First-principles data

hexagonal Ni9Mn3Tm2P7 [No. 174] was studied in GGA-PBE, where its formation enthalpy equals -0.74 eV/atom. Within r2SCAN meta-GGA, galena (PbS) [No. 225] is found to have a computed minimum direct band gap of 0.675 eV. In experiments on it, the smallest direct gap is 0.41 eV (rocksalt, 300 K). Within GGA-PBEsol, 3C-SiC [F-43m] (at 12 GPa) is found to have a mean electronic dielectric constant ε∞ of 6.921. When SiC (zincblende, F-43m) at ambient pressure is measured, the electronic permittivity is 6.48. Within GGA-PBEsol, cubic ordered PbZr0.5Ti0.5O3 [No. 225] (remark: without LO-TO splitting) is found to have an ω_max(Γ) of 820 cm⁻¹. Within GGA-PBEsol, cubic AlAuCu2 [No. 216] is found to have a mean density of states in a window of roughly ±0.2 eV centred on EF of 0.262 states/eV per atom and an average Fermi velocity of 12.24 10⁵ m/s. Within PBE0, tetragonal ordered CuGa0.5Al0.5Te2 [No. 82] is found to have a computed minimum direct band gap of 2.260 eV. Experimentally, CuGa0.5Al0.5Te2 (alloy, I-42d) has a band gap of 1.65 eV (film, optical absorption). MnFeP8 [Cc] was studied in GGA-PBE, where its atomic volume equals 14.8 Å^3/atom. monoclinic TiWMoNbO8 [No. 6] was studied in PET-OMat-S (machine-learned potential) (remark: doubtful: it relaxed to a cell whose proportions differ from the given one's by over 8%), where its frequency of the lowest Γ-point optical mode (negative values denote imaginary frequencies) equals -244.4 cm⁻¹. tetragonal Al2FeCrGe2 [No. 115] ((100) biaxial strain, ε = +2%) was studied in GGA-PBE, where its net spin moment equals 0.50 Bohr magnetons per atom. CdP2 [I4122] was studied in r2SCAN meta-GGA, where its formation enthalpy equals -0.18 eV/atom. Within GGA-PBEsol, rhombohedral NbNa2NO6 [No. 155] (7.5 GPa) is found to have a cell length a of 5.293 Å, a length of lattice vector c of 14.54 Å, a mass per unit volume of 3.516 g/cm3, a mean distance to the closest neighbouring atom of 1.650 Å, a min. Na–1NN distance of 2.168 Å and a maximum first-shell bond length around sodium of 2.168 Å. Within PET-OMat-S (machine-learned potential), cubic Sn3CdTe4 [No. 221] is found to have a formation enthalpy of -0.29 eV/atom. Within PET-OMAD-S (machine-learned potential), ScGa2AlN4 [P3m1] is found to have a K0 of 172 GPa. Within optB88-vdW, rock-salt MgS [No. 225] is found to have a shear modulus (VRH average) of 60.46 GPa, a VRH Young's modulus of 142.8 GPa, a C11 of 152.5 GPa, a C12 of 35.73 GPa and a C44 of 61.90 GPa. Within optB88-vdW, orthorhombic ordered Na0.5Li0.5MgF3 [No. 38] is found to have a computed minimum direct band gap of 6.834 eV. Within GGA-PBE, NaCl-type SrSe is found to have a directionally averaged hole effective mass (harmonic mean) of 0.434 m_e. rhombohedral Sc2O3 [No. 160] (uniaxial strain ε = +1.2% along [11-20]) was studied in GGA-PBE (remark: doubtful), where its effective mass of electrons equals 0.89 m_e. Within AM05, tetragonal NbZrPb2O6 [No. 123] is found to have a mean density of states in a window of roughly ±0.2 eV centred on EF of 0.408 states/eV per atom. hexagonal ZrTaSe2 [No. 187] was studied in GGA-PBE (remark: without LO-TO splitting), where its ω_max(Γ) equals 281 cm⁻¹. A sheet of MoSSe was studied in GGA-PBEsol (remark: doubtful), where its IP equals 6.03 eV. orthorhombic SnZrPb2O6 [No. 38] (+2% biaxial strain parallel to (001), zero out-of-plane strain) was studied in GGA-PBE (remark: doubtful), where its directionally averaged hole effective mass (harmonic mean) equals 1.596 m_e. rhombohedral NbBSn2 [No. 160] was studied in WC (remark: doubtful: it includes the strain energy of another functional's geometry), where its formation enthalpy equals 0.15 eV/atom. cubic Ge7C [No. 215] ((001) biaxial strain, ε = -1.5%) was studied in GGA-PBE, where its mean density of states in a window of roughly ±0.2 eV centred on EF equals 0.094 states/eV per atom. Within GGA-PBEsol, monoclinic Ge3TiO8 [No. 10] (remark: without LO-TO splitting) is found to have an ω_max(Γ) of 809 cm⁻¹.